TaNb3VN5 (tantalum niobium vanadium nitride) [P3m1, #156] was studied in PET-OMat-S (machine-learned potential), where its lowest zone-centre optic mode frequency (negative when imaginary) equals 89.76 cm^-1. Within vdW-DF3-opt1, Ti5S4 (titanium sulfide) [I4/m, #87] is found to have an enthalpy of formation of -1.5 eV per atom. In2GaAlN4 [P3m1] was studied in r²SCAN, where its ρ equals 6.002 g cm⁻³, its average nearest-neighbor distance equals 1.994 Å, its lattice parameter a equals 3.340 Å, its lattice constant c equals 10.95 Å and its mean bond length between the In site and its 4 nearest neighbours equals 2.118 Å. Ca3SnF2 (calcium tin fluoride) [Cmcm, #63] was studied in HSE, where its calculated smallest direct gap equals 1.461 eV. ordered Cu2CdSi0.5Ge0.5S4 [Pm, #6] was studied in r2SCAN+rVV10, where its average volume per atom equals 19 Å3/atom. Within r²SCAN, CsNbF6 (cesium niobium fluoride) [R-3m, #166] is found to have a static dielectric constant κ of 6. CuGa3As2Se2 [P-4m2, #115] was studied in GGA-PBEsol, where its modulus of rigidity (Hill average) equals 34.60 GPa, its E_Hill equals 88.85 GPa, its C11 equals 121.3 GPa, its C12 equals 31.70 GPa, its C13 equals 53.09 GPa and its C33 equals 98.44 GPa. Within DD-RSH-CAM, InSe [Pnnm] is found to have a calculated smallest direct gap of 1.971 eV. In the lab, InSe (rhombohedral, R3m) shows a smallest direct gap of 1.35 eV. intermetallic Zr3V2Zn [P4/mmm, #123] was studied in vdW-DF-cx (remark: not the ground state; doubtful), where its electronic density of states near the Fermi level (within about 0.2 eV) equals 1.565 states/eV per atom. Within MACE-MPA-0 (machine-learned potential), LaCuZnGa2 [I-4m2] is found to have an average volume per atom of 19 Å3/atom. In2TeS4 [I4/m] was studied in revM11, where its calculated band gap equals 7.3 eV. Ir3Ge (iridium germanide) [I4/mcm, #140] was studied in LDA (remark: doubtful: it includes the strain energy of another functional's geometry), where its enthalpy of formation equals -0.1 eV per atom. TaOCl2Br [C2/m, #12] was studied in rVV10 (remark: without LO-TO splitting), where its highest phonon wavenumber at q = 0 (without LO–TO splitting) equals 463 cm^-1. intermetallic NiAu2CuSn2 [Immm, #71] (at 4 gigapascals) was studied in r²SCAN, where its average volume per atom equals 17 Å3/atom. ordered AgAlSe1.5S0.5 [C2, #5] was studied in LDA, where its bulk modulus equals 53 GPa. Within GGA-PBEsol, rock-salt HfN [Fm-3m, #225] (+0.8% strain applied along the [111] axis) is found to have an electronic density of states near the Fermi level (within about 0.2 eV) of 0.301 states/eV per atom, an avg. Fermi velocity vF of 10.94 10⁵ m/s, a polarization-averaged intraband plasma energy of 9.274 eV, an intraband plasma frequency ωp (E ∥ ab) of 9.239 eV, a c-axis Drude plasma frequency of 9.341 eV and a ⟨ρλ⟩ (orientational average) of 6.517 10⁻¹⁶ Ω m². Experimentally, HfN (Fm-3m) has a plasma energy of 8.09 eV (film, 295 K, Drude-Lorentz fit to published optical spectra), a plasma energy of 7.3 eV (film, 295 K, Drude-Lorentz fit to published optical spectra) and a plasma energy of 8.01 eV (film, 295 K, Drude-Lorentz fit to published optical spectra). Al5B2P2As5 [R3m, #160] was studied in GGA-PBEsol, where its enthalpy of formation equals -0.2 eV per atom. Within GGA-PBEsol, Ca3SnTe4 [I-42m] is found to have a conduction-band effective mass of 0.76 m_e. ordered Rb0.5K0.5Se0.5S0.5 [P3m1, #156] was studied in MACE-MPA-0 (machine-learned potential), where its C44 equals 7.38 GPa, its VRH Poisson's ratio equals 0.271, its aggregate compressional wave velocity VP equals 3.115 km s⁻¹, its aggregate shear-wave velocity VS equals 1.746 km s⁻¹ and its ΘD (elastic) equals 175.2 K. intermetallic La6InAgZn4 [I4/mmm, #139] was studied in HSE, where its electronic density of states near the Fermi level (within about 0.4 eV) equals 0.809 states/eV per atom. Within PET-OMat-S (machine-learned potential), Y2In2AlN5 (yttrium indium aluminum nitride) [R-3m, #166] is found to have a lowest zone-centre optic mode frequency (negative when imaginary) of 72.50 cm^-1. ordered CdSe0.5S0.5 [P-4m2, #115] (superlattice, 4/4 stacking) was studied in r²SCAN (remark: doubtful: the k-mesh, or the interpolation on it, may be too coarse), where its lattice thermal conductivity (κxx + κyy + κzz)/3 at 300 K equals 6.092 W/(m·K), its c-axis lattice thermal conductivity at 300 K equals 5.624 W/(m·K) and its mean κ_lat of the monoisotopic crystal at T = 300 K equals 6.245 W/(m·K). L10 VRh was studied in GGA-PBEsol, where its electronic density of states near the Fermi level (within about 0.4 eV) equals 1.087 states/eV per atom. intermetallic Mn3FeNi2 [P4/mmm, #123] was studied in r²SCAN, where its electronic density of states near the Fermi level (within about 0.4 eV) equals 0.465 states/eV per atom, its near-EF spin polarization equals 46.27 % and its largest atomic spin magnetic moment equals 3.812 μ_B.